DFT results

β-strontium carbodiimide by HSE06 → computed smallest direct band-gap energy E_g,dir 5.42 eV
Tl₅Se₂Br (No. 140) by HSE06 → computed smallest direct band-gap energy E_g,dir 0.52 eV
ordered AuI₀.₂₅Cl₁.₇₅ (No. 1) by HSE06 → computed smallest direct band-gap energy E_g,dir 1.76 eV
Cs2LaReO6 (Fm-3m) by PBE → computed smallest direct band-gap energy E_g,dir 1.76 eV
La3MgGaS7 (P63) by HSE06 → computed smallest direct band-gap energy E_g,dir 3.60 eV, calculated density 4.41 g/cc, E_hull (compound itself excluded from the hull) -12 meV/atom
TlMnO(OH)3 (C2) by r2SCAN+rVV10 → computed smallest direct band-gap energy E_g,dir 1.99 eV
AgMgF₅ (No. 2) by HSE06 → computed smallest direct band-gap energy E_g,dir 3.26 eV
NaHS (sodium sulfhydrate) (No. 151) by HSE06 → computed smallest direct band-gap energy E_g,dir 4.07 eV
Os₃As₂P₄ (No. 10) by HSE06 → computed smallest direct band-gap energy E_g,dir 1.72 eV, computed energy gap including spin-orbit interaction 1.29 eV
AgBS₂ (No. 146) by HSEsol → computed smallest direct band-gap energy E_g,dir 3.20 eV, calculated density 2.89 g/cc, E_hull (compound itself excluded from the hull) 41 meV/atom
Li2GeF6 (P42/mnm) by HSE06 → computed smallest direct band-gap energy E_g,dir 8.81 eV, calculated density 3.57 g/cc, E_hull (compound itself excluded from the hull) -54 meV/atom
KMnO₂ (No. 31) by PBE0 → computed smallest direct band-gap energy E_g,dir 4.66 eV, calculated density 3.91 g/cc
AuAsF₈ (No. 2) by r2SCAN+D4 → computed smallest direct band-gap energy E_g,dir 2.13 eV
α-ZrI2 (P21/m) by HSE06 → computed smallest direct band-gap energy E_g,dir 0.74 eV [expt.: band gap = 0.1 eV (α (β-MoTe2 type), approximate, electrical)]
Cs₂S (dicesium sulfide) (No. 194) by HSE06 → computed smallest direct band-gap energy E_g,dir 3.33 eV
LiBeAs (F-43m) by HSE06 → computed smallest direct band-gap energy E_g,dir 3.43 eV, calculated density 3.54 g/cc, E_hull (compound itself excluded from the hull) 74 meV/atom [expt.: LiBeAs (ZrSiS type, P4/nmm): density = 3.41 g/cm³ (single crystal)]
Ba₂SrBi₂ (No. 164) by HSE06 → computed smallest direct band-gap energy E_g,dir 0.54 eV
cubic sodium tetraselenoantimonate by HSEsol → computed smallest direct band-gap energy E_g,dir 1.99 eV, calculated density 4.12 g/cc, E_hull (compound itself excluded from the hull) -7 meV/atom
NaZnP (No. 194) by HSE06 → computed smallest direct band-gap energy E_g,dir 1.93 eV
Cr₂F₅ (dichromium pentafluoride) (No. 2) by r2SCAN → computed smallest direct band-gap energy E_g,dir 1.94 eV
ThNbSCl7 (P-1) by HSE06 → computed smallest direct band-gap energy E_g,dir 2.71 eV
CoF₄ (cobalt(IV) fluoride) (No. 43) by r2SCAN+U → computed smallest direct band-gap energy E_g,dir 1.31 eV
CuCo₂O₃ (No. 156) by HSE06 → computed smallest direct band-gap energy E_g,dir 2.52 eV, calculated density 6.06 g/cc
KCuHfS3 (Cmcm) by HSE06 → computed smallest direct band-gap energy E_g,dir 1.69 eV [expt.: band gap = 1.7 eV (powder, diffuse reflectance)]
LiTlF₄ (No. 88) by HSE06 → computed smallest direct band-gap energy E_g,dir 4.95 eV
KNaBi₂O₄ (No. 5) by HSE06 → computed smallest direct band-gap energy E_g,dir 2.52 eV
Cu₂GaBS₄ (No. 31) by HSE06 → computed smallest direct band-gap energy E_g,dir 2.15 eV
LiZnPS₄ (lithium zinc thiophosphate) (No. 80) by HSE06 → computed smallest direct band-gap energy E_g,dir 3.04 eV
RbNi₃O₄ (No. 123) by HSE06 → computed smallest direct band-gap energy E_g,dir 2.24 eV
La₂ScCl₉ (No. 173) by HSE06 → computed smallest direct band-gap energy E_g,dir 5.26 eV, calculated density 2.66 g/cc, E_hull (compound itself excluded from the hull) 82 meV/atom
ZrS₂ (zirconium disulphide) (No. 58) by PBE → computed smallest direct band-gap energy E_g,dir 0.59 eV
FeCl₂F (No. 9) by r2SCAN+U+rVV10 → computed smallest direct band-gap energy E_g,dir 1.79 eV